crystal & space group & case & theory & mean atomic volume [A^3/atom] & observed \\
\hline
rock-salt TiC & Fm-3m & +2.4% biaxial strain in the (001) plane & MEAM (force field) & 11.2 & unstrained TiC (Fm-3m): volume 10.13 Å³/atom (diffraction) \\